Simulation summary

crystal; space group; case; theory; remark; mean atomic volume [Å^3/atom]; lab value
tetragonal Nb2MnFeIr2Al2; P-4m2, tetragonal; under biaxial strain of -0.75% in the (001) plane; MACE-MPA-0 (machine-learned potential); -; 14.3; -
Ag4TeO5; I4/m; -; PET-OMAD-S (machine-learned potential); -; 13.6; -
cubic Np-Al compound NpAl3; Pm-3m, cubic; -; SCAN+rVV10; not the ground state; 18.6; -
TaPt2Ni; I-4m2; -; r2SCAN-L; -; 14.8; -
alpha-TeVO4; P2_1/c, monoclinic; under biaxial strain of +1.5% in the (100) plane; r²SCAN; -; 13.0; unstrained TeVO4 (P21/c): volume 13.41 Å³/atom (diffraction)
monoclinic P2Te3; C2/m, monoclinic; -; r2SCAN+D3(BJ); -; 25.9; -
cubic ZrCuF6; -; -; SevenNet-l3i5 (machine-learned potential); -; 16.8; -
ZrAgGe; P4/nmm; -; MACE-MPA-0 (machine-learned potential); -; 18.7; -
rutile tungsten(IV) oxide; -; at p = 1.5 GPa; PBEsol; -; 10.9; WO2 (P21/c) at ambient pressure: volume 11.09 Å³/atom (diffraction)
orthorhombic Ti3SiB; Cmcm, orthorhombic; at p = 4 GPa; HSEsol; -; 13.4; -
tetragonal Hf2GeAs3; P-4m2, tetragonal; -; LDA; -; 17.8; -
orthorhombic ordered ZrSe0.5S0.5; Ama2, orthorhombic; -; PET-OMat-S (machine-learned potential); -; 19.5; -
B19 WIr; Pmma; +1.2% uniaxial strain along [001]; r²SCAN; -; 15.0; unstrained WIr (Pmma): volume 14.78 Å³/atom (diffraction)
tetragonal Fe-Co-Pt-Ni compound Fe3Co3Pt2Ni2; P4mm, tetragonal; -; PBEsol; -; 11.7; -
hexagonal Co-Sn compound Co2Sn3; P6_3/mmc, hexagonal; -; PET-OMat-S (machine-learned potential); -; 18.9; -
monoclinic SrLaAsSe; P2/m, monoclinic; -; PET-MAD-S 1.6+D3(BJ) (machine-learned potential); -; 29.7; -
AgAu2Pb; Cmc21; -; TM; -; 19.9; -
cubic rubidium chromium selenide Rb3CrSe4; I-43m, cubic; -; SevenNet-l3i5 (machine-learned potential); -; 36.4; -
orthorhombic ordered MnAl0.5Ga0.5Ge; Imma, orthorhombic; without spin polarization; PBEsol; -; 14.3; -
tetragonal V-Cu-Ni compound V2Cu5Ni; P-4m2, tetragonal; -; LDA; -; 11.3; -
α-aluminum trihydride; -; at p = 10 GPa; PBEsol; -; 6.7; AlH3 (Pnnm) at ambient pressure: volume 9.52 Å³/atom (293 K, diffraction)
orthorhombic YAl2BP4; Imm2, orthorhombic; -; r²SCAN; -; 20.3; -
SnPt3Te8; P2/m; -1.5% biaxial strain in the (010) plane; r²SCAN; -; 27.3; -
Pt2Pd2Ni5; C2/m; -; EAM (force field); -; 12.5; -
tetragonal Hf-Ag-Zn compound HfAgZn6; P4/mmm, tetragonal; -; r²SCAN; -; 15.4; -
monoclinic Bi2ScS4Cl; C2/m, monoclinic; -; PBEsol; -; 22.2; -
Zr2TiS4Se2; Cm; -; PET-MAD-S 1.6+D3(BJ) (machine-learned potential); -; 22.4; -
monoclinic SnGe2SeTe2; Cm, monoclinic; uniaxial [010] strain of +1.5%; LDA; -; 26.3; -
orthorhombic tantalum selenide Ta2Se5; Pmmn, orthorhombic; -; rVV10; -; 32.5; -
Ta2AlC MAX phase; P6_3/mmc, hexagonal; at p = 10 GPa; HSE06; -; 13.6; -
RuO2; C2/m; -; r²SCAN; -; 11.1; RuO2 (P42/mnm): volume 10.45 Å³/atom (diffraction)
monoclinic scandium iridium titanium silicide ScIrTiSi2; C2/m, monoclinic; -; PBEsol; -; 15.6; -